DFT results

When Mn₆NO (R3̄, #148) is calculated with PBEsol+DMFT (remark: not the ground state), the maximum PM-phase persistent d-shell moment is 1.398 μ_B, the max. d-shell μ_inst is 2.459 μ_B and the quasiparticle mass enhancement is 3.017.

We ran DFT-PBEsol on Be₃Hg₂Se₃Te₂ (Cm, #8) and found that its CBM effective mass is 0.11 m₀.

When Ni5PdIn2 (I4/mmm) is calculated with WC, the density of states within about 0.2 eV of the Fermi energy is 1.006 states/eV per atom, the spin polarisation of the electronic states near the Fermi level is -47.17 % and the maximum spin magnetic moment on a single atom is 0.300 μ_B.

When Hg₃Cd₃Se₅Te (P3m1, #156) is calculated with SG4, the formation energy from the elements is -0.33 eV atom⁻¹.

We ran DFT-HSE06 on Ga₆N₃P₂As (Pmm2, #25) (remark: doubtful) and found that its calculated E_gap is 0.41 eV.

When SrCaS4 (P4/nbm) is calculated with DFT-r2SCAN, the formation energy from the elements is -1.61 eV atom⁻¹.

We ran r2SCAN+D3(BJ) on C₂₈H₁₆N₂ (C2/c, #15) (remark: doubtful) and found that its directionally averaged hole effective mass (harmonic mean) is 4.683 m₀.

As measured, Nb2Sr2O7 (Cmc21) has a volume of 13.58 Å³/atom (diffraction). When layered perovskite Nb₂Sr₂O₇ (Cmc2₁, #36) is calculated with DFT-r2SCAN, the cell volume per atom is 13.9 A^3/atom.

When ordered Sn₀.₂₅Si₀.₇₅O₂ (C2, #5) (ε_biax = +4.5% in the (001) plane, all other strains zero) is calculated with DFT-r2SCAN, the CBM effective mass is 0.78 m₀.

We ran M06-SX on Mo₃TiS₂Te₆ (P3m1, #156) (at p = 1.5 GPa) and found that its density of states within about 0.4 eV of the Fermi energy is 0.135 states/eV per atom.

We ran r2SCAN+D3(BJ) on C₉H₅N (P1̄, #2) (at p = 1 GPa) and found that its first-shell N bond distance (max.) is 1.336 Å and its volumetric change is -7.626 %.

When ordered Ba₂.₅Sr₁.₅CaZn (I4mm, #107) (47% unlike-species pairs, I4mm ordering) is calculated with DFT-PBEsol, the density of states within about 0.4 eV of the Fermi energy is 1.252 states/eV per atom and the E − E(Imm2 ordering) is -5.466 meV atom⁻¹.

When PtZr₃Hf₃Sb₂ (P6̄2m, #189) (biaxial ε_∥ = -1%, (0001) plane) is calculated with DFT-HSE06, the calculated E_gap is 0.00 eV.

When GaBa₂SbO₆ (Fm3̄m, #225) is calculated with PET-MAD-S 1.6 (machine-learned potential), the cell volume per atom is 13.1 A^3/atom.

We ran DFT-HSE06 on TiIrGe (P-6m2) and found that its cell volume per atom is 14.8 A^3/atom.

We ran DFT-HSE06 on VMo3 (Fm-3m) (at 5 GPa) and found that its density of states within about 0.2 eV of the Fermi energy is 0.398 states/eV per atom and its mean Fermi velocity ⟨v_F⟩ is 7.948 10⁵ m/s.